crystal; space group; system; theory; remark; result; experiment
Ag4Zn4InGa3; P3m1; -; r2SCAN; doubtful: the cell and its end members may not have kept one structure; energy of mixing ΔE_mix (reference states: AgZnGa and AgZnIn, both in space group P3m1) 5.194 meV/atom; -
YMo4Cu3O12; Im-3; -; HSE06; -; formation energy from the elements -1.61 eV atom⁻¹; -
Hf2Zr3Se7Te3; P1; As_Se (site 4 of 7), substitution level 1/14; rVV10; -; electronic density of states near the Fermi level (within about 0.4 eV) 0.202 states/eV per atom; -
Eu2O2S; P-3m1; (10-11) surface, 8.9 Å thick; HSE06; doubtful: it includes the strain energy of another functional's geometry; γ_surf 1.58 J/m^2; -
GeScGaTe4; I-4; -; HSE06; -; formation energy from the elements -0.48 eV atom⁻¹; -
TiCu2Al; P2/m; neutral Cu vacancy (next to 4 Al, 6 Cu and 2 Ti), 36-atom cell; r2SCAN; -; electronic density of states near the Fermi level (within about 0.4 eV) 0.741 states/eV per atom; -
SnHfNb2S8; P2/m; neutral Sn_Nb (site 1 of 2), supercell of 24 atoms; r2SCAN+D3(BJ); -; electronic density of states near the Fermi level (within about 0.4 eV) 0.369 states/eV per atom; -
V8O19N; P1; -; r2SCAN+D3(BJ); -; "lattice parameter along the a axis 7.452 Å; b-axis lattice constant 7.483 Å; cell parameter along the c axis 7.538 Å"; -
HgZn2S2Se; R3m; (11-20) surface, 9.8 Å thick; HISS; -; computed smallest direct gap 2.446 eV; -
GaB2P3; Imm2; (100) surface, 5.1 Å thick; r2SCAN+SOC; -; E_vac − E_VBM 5.78 eV; -
4Ha-tantalum diselenide; -; atomically thin sheet, 2-layer; HSE06+D3(BJ); -; work function Φ 5.61 eV; TaSe2 (P63/mmc): work function 5.5 eV (film, 4 layers, in-situ ultraviolet photoemission)
β-tellurium monoiodide; -; Bi_Te (5-fold site), substitution level 1/12; LDA; -; computed gap between the highest occupied and lowest unoccupied levels 0.024 eV; -
CrSb3Se4S4; C2/m; -; r2SCAN+rVV10+SOC; -; "electronic density of states near the Fermi level (within about 0.4 eV) 0.284 states/eV per atom; largest local magnetic moment (spin contribution) 2.810 μ_B; highest atom-resolved orbital moment m_L in absolute value 0.015 μ_B"; -
Y3PdZn3Ge2; P-62m; -; PET-OMat-S (machine-learned potential); -; "Voigt–Reuss–Hill shear modulus 42.69 GPa; modulus of elasticity (Hill average) 108.5 GPa; elastic stiffness constant C11 121.1 GPa; elastic stiffness constant C12 35.02 GPa; elastic stiffness constant C13 71.44 GPa; elastic stiffness constant C33 127.7 GPa"; -
L12 FePd3; Pm-3m; -; LDA; -; "electronic density of states near the Fermi level (within about 0.4 eV) 1.073 states/eV per atom; degree of spin polarisation around E_F -52.57 %; largest local magnetic moment (spin contribution) 3.197 μ_B"; ordered moment 2.86 μB (Cu3Au type, for Fe)
Co2Ge; P4/nmm; In substituting for Ge, 1 in 8; HISS; doubtful: the run may have ended in a false, metastable or unconverged electronic or spin state; "electronic density of states near the Fermi level (within about 0.4 eV) 0.206 states/eV per atom; degree of spin polarisation around E_F 32.91 %; net magnetic moment of the simulation cell (spin only) 30.91 μ_B; largest local magnetic moment (spin contribution) 2.444 μ_B"; -
Mn2FeSi; I4/mmm; -; r2SCAN; -; "electronic density of states near the Fermi level (within about 0.4 eV) 0.753 states/eV per atom; degree of spin polarisation around E_F -11.18 %"; -
Zr2TiN2; C2/m; neutral Ti_Zr (4-fold site), 30 atoms per supercell, pure elements as reference; r2SCAN; -; defect formation enthalpy ΔH_f 0.25 eV; -
In5N2P2Sb; I-4m2; (100) surface, 7.8 Å thick; HSE06; -; electronic density of states near the Fermi level (within about 0.2 eV) 0.094 states/eV per atom; -
Sc4Rh2CuZn; R-3m; neutral Zn vacancy, 32-atom cell; r2SCAN; -; electronic density of states near the Fermi level (within about 0.4 eV) 0.629 states/eV per atom; -
InGa2Al3P6; C2; -; N12-SX; -; computed band-gap energy 2.47 eV; -
infinite-layer CaCuO2; -; -; r2SCAN; -; bulk modulus K 138 GPa; bulk modulus 96 GPa
gallium-III; -; (110) surface, 14.0 Å thick; PBEsol+D3; -; work function Φ 4.29 eV; Ga (Cmce): work function 4.2 eV (metallic)
CaAlSiH; P3m1; (11-20) surface, 8.2 Å thick; LDA; -; E_vac − E_VBM 4.41 eV; -
Al3As2Sb; P6_3mc; (10-10) surface, 7.1 Å thick; PBEsol; -; γ_surf 0.60 J/m^2; -
Nb2Pd; I4/mcm; (101) surface, 9.9 Å film; r2SCAN; -; work function Φ 4.13 eV; -
Ca2Zn2AsPH2; Cm; -; LDA; doubtful: it includes the strain energy of another functional's geometry; energy of mixing ΔE_mix (reference states: CaZnPH and CaZnAsH, both in space group P63mc) 1.749 meV/atom; -
SnSi4C; Cm; neutral V_C (next to 4 Si), 36 atoms per supercell, pure elements as reference; MS2; doubtful: it includes the strain energy of another functional's geometry; defect formation enthalpy ΔH_f 0.71 eV; -
Pd3Ag4; Immm; (010) surface, 5.9 Å thick; r2SCAN; -; electronic density of states near the Fermi level (within about 0.2 eV) 0.445 states/eV per atom; -
Ni3CuAl6; P3m1; -; PBEsol; -; bulk modulus K 136 GPa; -
Zr4Ta2Si4C; C2/m; -; AM05; doubtful: it includes the strain energy of another functional's geometry; energy of mixing ΔE_mix (reference states: Zr4Ta2C5 and Zr4Ta2Si5, both in space group C2/m) 44.60 meV/atom; -
Co2Ag; P-3m1; (10-10) surface, 9.1 Å thick; EAM (force field); -; γ_surf 1.20 J/m^2; -